## AuGeP2 (I-42d, #122), neutral antisite germanium on the phosphorus sublattice, 32-atom cell
DFT-PBEsol results
density of states within about 0.4 eV of the Fermi energy: 0.389 states/eV per atom

## MgRhCo2C (P4/mmm, #123), neutral rhodium vacancy, 30-atom cell
DFT-HSE06 results
remark: doubtful: the run may have ended in a false, metastable or unconverged electronic or spin state
density of states within about 0.4 eV of the Fermi energy: 0.230 states/eV per atom
spin polarisation in the vicinity of the Fermi level: 8.87 %
net μ_spin per cell: 16.33 μ_B
maximum site-projected spin moment: 1.754 μ_B

## WMo2Se3Te3 (Cm, #8)
MS0 results
remark: doubtful
m_e*: 0.51 m_0

## Ba2YInAg2S2Se4 (C2/m)
DFT-HSE06 results
mean Y–neighbor distance (6 nearest neighbors): 2.885 Å
mean In–neighbor distance (6 nearest neighbors): 2.817 Å

## hafnium germanate (P2_12_12, #18), neutral interstitial oxygen, 24-atom cell
DFT-r2SCAN results
largest displacement of a host atom: 0.567 Å

## Ca3Cu4Ga4 (I-43m), (001) surface, 11.1 Å film
DFT-HSE06 results
density of states within about 0.2 eV of the Fermi energy: 0.507 states/eV per atom

## Pd7Te (Fm-3m, #225)
MS2 results
density of states within about 0.4 eV of the Fermi energy: 1.159 states/eV per atom

## RbCuO2 (Cmcm, #63)
DFT-HSE06 results
atomic volume: 19.7 A^3/atom
experiment: volume 19.50 Å³/atom (diffraction)

## ZrTi5Co4Si6 (Amm2)
DFT-r2SCAN results
mean Ti–neighbor distance (15 nearest neighbors): 2.896 Å

## Ca2FeIr4Ge3 (P-4m2, #115)
DFT (LDA) results
remark: not the ground state
density of states within about 0.4 eV of the Fermi energy: 0.574 states/eV per atom
spin polarisation in the vicinity of the Fermi level: -24.83 %
maximum site-projected spin moment: 2.606 μ_B

## La3Pt3InGaSn (Pm, #6)
DFT-r2SCAN results
S-wave velocity of the polycrystalline material: 1.914 km/s
Debye characteristic temperature from elastic data: 224.0 K

## (101)-oriented LaSc5Rh4 surface (P4/mmm, #123), 12.6 Å film
r2SCAN+SOC results
vacuum work function: 3.47 eV

## cadmium indium selenide (Fmm2, #42)
vdW-DF3-opt1 results
computed maximum gap around the Fermi energy: 0.714 eV
computed gap between the highest occupied and lowest unoccupied levels: 0.714 eV
experiment: CdIn2Se4 (P-42m): band gap 1.55 eV (photocurrent spectral response in a photoelectrochemical cell)

## ordered SnAs0.8P0.2 (I4/mmm, #139)
DFT (LDA) results
remark: doubtful: it includes the strain energy of another functional's geometry
formation enthalpy: -0.03 eV per atom

## BeP2 (C2/c)
evGW0@r2SCAN results
computed maximum gap around the Fermi energy: 1.591 eV
computed gap between the highest occupied and lowest unoccupied levels: 1.591 eV

## Cs2AuBr7 (I4/mmm), (100) surface, 11.9 Å film
BLYP results
ionization potential: 5.67 eV

## VCrFe2 (F-43m, #216)
DFT-PBEsol results
remark: doubtful
Fermi velocity averaged over the Fermi surface: 2.045 10⁵ m/s

## Ga5AlP2As4 (Pmm2, #25)
DFT-r2SCAN results
unit cell dimension a: 3.957 Å
lattice constant b: 3.957 Å
c lattice constant: 16.80 Å

## In5Al2As4Sb3 (Cm, #8), neutral antisite arsenic on the antimony sublattice (next to 4 In), 28-atom cell
DFT-PBEsol results
remark: doubtful: it relaxed to a cell whose proportions differ from the given one's by over 8%
computed gap between the highest occupied and lowest unoccupied levels: 0.000 eV

## ordered PbSe0.375Te0.625 (P2/m, #10), antimony on the tellurium site (site 1 of 3), 1 in 10
SCAN+rVV10 results
computed maximum gap around the Fermi energy: 0.477 eV
computed gap between the highest occupied and lowest unoccupied levels: 0.000 eV

## (10-10)-oriented Ti5Ru surface (P6_3/mmc, #194), 9.4 Å film
DFT-HSE06 results
computed band gap: 0.00 eV

## Mg5Rh6Bi, film with its surfaces parallel to the (010) planes, about 13 Å thick ({110} on the underlying cubic axes), with Cd for the outermost Mg
DFT-r2SCAN results
vacuum work function: 4.52 eV

## EuZn2Sn2 (P4/nmm), (100) surface, 9.1 Å film
DFT-PBEsol results
net magnetic moment μ: 1.38 μB per atom

## PdIn (Pm-3m), Co substituting for Pd, 1 in 16
DFT-PBEsol results
density of states within about 0.4 eV of the Fermi energy: 0.380 states/eV per atom
spin polarisation in the vicinity of the Fermi level: -6.16 %
net μ_spin per cell: 0.554 μ_B
maximum site-projected spin moment: 0.745 μ_B